DFT results

| Compound | Symmetry | System | Method | Calculated Eg (direct) [eV] | experiment |
|---|---|---|---|---|---|
| wurtzite ZnSe | P63mc | (10-10) slab, 3.4 Å film | GLLB-SC | 3.926 | bulk ZnSe (wurtzite, P63mc): band gap 2.8 eV (0 K, direct) |
| InP | - | (110) slab, about 8 Å thick | HSE06@PBE | 1.932 | - |
| PbS | P63mc | (10-10) slab, 14.2 Å film | HSE | 1.122 | bulk PbS (rocksalt, Fm-3m): smallest direct gap 0.41 eV (300 K, direct) |
| Sc2GaN3 | P-3m1 | - | LDA | 1.913 | - |
| CdHgZnS3 | Cm | (010) surface, 6.1 Å film | GGA-PBE | 1.552 | - |
| Ba2LaTaO6 | C2/m | - | RPBE | 3.925 | - |
| In2PAs | R3m | (11-20) surface, 4.3 Å film | HSE | 2.348 | - |
| In2AlP2Sb | Imm2 | (010) slab, 4.3 Å film | LDA | 0.918 | - |
| rock-salt LiCl | Fm-3m | (001) slab, 7.6 Å film | HSEsol | 7.096 | bulk LiCl (Fm-3m): optical gap 8.6 eV (lowest absorption peak) |
| rutile TiO2 | P42/mnm | (100) slab, 11.5 Å film | r²SCAN | 2.429 | bulk TiO2 (rutile, P42/mnm): smallest direct gap 3.2 eV |
| In2AlP2As | P3m1 | (11-20) slab, 8.3 Å film | GGA-PBE | 1.387 | - |
| zinc-blende SiGe | - | - | HSE06@PBE | 2.463 | - |
| monoclinic KO3Cl | P21/m | (010) surface, 8.4 Å film | PBE0@PBE | 7.672 | bulk KO3Cl (P21/m): band gap 8.0 eV (reflection and photoemission yield spectra) |
| LiBeP | P4/nmm | - | HSE06@PBE | 2.291 | - |
| Cd2SeTe | P3m1 | (11-20) slab, 9.1 Å film | LDA | 1.643 | - |
| Si2GeSn | R3m | (11-20) slab, 6.2 Å film, hydrogen-capped | r²SCAN | 1.718 | - |